Calculated properties

1. CsMnBr3 [P63/mmc]: RPBE calculated band gap 2.49 eV
2. Pb<sub>2</sub>MnO<sub>4</sub> [P-42<sub>1</sub>c]: vdW-DF-cx spin moment of Mn 2.32 μB
3. lithium trihydrogen selenite (Li(H<sub>2</sub>SeO<sub>3</sub>)(HSeO<sub>3</sub>)) [Pc], structure from r2SCAN relaxation: LC-ωPBE calculated band gap 11.46 eV; vs measured: optical gap 4.9 eV (single crystal, 298 K, approximate value, optical absorption edge)
4. KAl<sub>3</sub>(SO<sub>4</sub>)<sub>2</sub>(OH)<sub>6</sub> [R-3m]: revPBE+D3 longitudinal speed of sound 6.85 km/s, transverse speed of sound 4.32 km/s, Debye temperature 657 K
5. cubic silver orthomolybdate: BLYP volume 15.7 Å³ per atom; vs measured: volume 14.45 Å³/atom (298 K, diffraction)
6. Cu3N [Pm-3m]: r2SCAN+D4 formation energy 0.25 eV per atom; vs measured: formation enthalpy 74.4 kJ/mol, or 0.193 eV/atom (D0_9, 298.15 K)
7. cubic Laves phase HfMo<sub>2</sub>: LDA volume 17.2 Å³ per atom; vs measured: volume 18.13 Å³/atom (diffraction)
8. niobium(III) nitride (NbN) [Fm-3m]: r2SCAN volume 10.7 Å³ per atom; vs measured: volume 10.52 Å³/atom (diffraction)
9. L12 Pd<sub>3</sub>Sn: rVV10 lattice constant a 4.075 Å; vs measured: a = 3.967 Å (diffraction)
10. face-centered cubic iridium: r2SCAN cohesive energy 7.12 eV per atom; vs measured: cohesive energy 6.93 eV per atom (fcc, 0 K)
11. Rb2AgVS4 [Fddd]: MS2 lattice constant a 5.774 Å, lattice constant b 13.501 Å, lattice constant c 23.307 Å; vs measured: a = 5.82, b = 13.359, c = 23.184 Å (diffraction, on the paper's own axes)
12. LaIr<sub>3</sub> [R-3m]: optB86b-vdW magnetic moment 0.00 μB per atom
13. Li<sub>2</sub>MoO<sub>3</sub>(TeO<sub>3</sub>) [P2<sub>1</sub>/c], structure from r2SCAN relaxation: r2SCANh calculated band gap 4.10 eV
14. caesium silver bismuth chloride double perovskite: r2SCAN+D3 isotropic shear modulus 11.3 GPa, isotropic Young's modulus 30.2 GPa, isotropic Poisson's ratio 0.333, elastic constant C11 50.9 GPa, elastic constant C12 19.7 GPa, elastic constant C13 19.7 GPa; vs measured: C11 42.8 GPa (single crystal, 293 K, Brillouin light scattering), C12 21.2 GPa (single crystal, 293 K, Brillouin light scattering)
15. chalcanthite (CuSO<sub>4</sub>·5H<sub>2</sub>O): LAK lattice constant a 5.996 Å, lattice constant b 6.069 Å, lattice constant c 10.561 Å, cell angle α 77.25 degrees, cell angle β 82.44 degrees, cell angle γ 72.44 degrees; vs measured: a = 5.968, b = 6.096, c = 10.637 Å (single crystal, 100 K, single-crystal X-ray diffraction, on the paper's own axes)
16. calcium boride (CaB<sub>6</sub>) [Pm-3m]: PBEsol isotropic shear modulus 84.0 GPa, isotropic Young's modulus 213 GPa, isotropic Poisson's ratio 0.269, elastic constant C11 444 GPa, elastic constant C12 8.2 GPa, elastic constant C13 8.2 GPa; vs measured: Young's modulus 451 GPa (298 K)
17. Cr<sub>3</sub>Ir [Pm-3n]: PBE formation energy -0.07 eV per atom
18. marcasite FeTe2 [Pnnm]: BEEF-vdW spin moment of Fe 0.00 μB
19. europium(III) tungstate (Eu<sub>2</sub>W<sub>3</sub>O<sub>12</sub>) [C2/c]: r2SCANh lattice constant a 7.662 Å, lattice constant b 11.397 Å, lattice constant c 11.458 Å, cell angle β 109.28 degrees
20. iron thiophosphate (FePS<sub>3</sub>) [C2/m]: r2SCAN calculated least direct gap 0.63 eV
21. chalcopyrite zinc germanium diphosphide: RPBE bulk modulus 68 GPa; vs measured: bulk modulus 79 GPa (energy-dispersive x-ray diffraction in a diamond anvil cell)
22. monoclinic zinc tungsten oxide: rev-vdW-DF2 lattice constant a 4.692 Å, lattice constant b 5.758 Å, lattice constant c 4.941 Å, cell angle β 90.61 degrees; vs measured: a = 4.68, b = 5.712, c = 4.933 Å (wolframite, powder x-ray diffraction, on the paper's own axes)
23. claudetite (arsenious oxide) [P2<sub>1</sub>/c]: r2SCAN+D3 lattice constant a 4.538 Å, lattice constant b 12.901 Å, lattice constant c 6.705 Å, cell angle β 127.87 degrees; vs measured: a = 4.546, b = 13.001 Å (X-ray diffraction, on the paper's own axes)
24. Pd [Fm-3m]: revTPSS spin moment of Pd 0.33 μB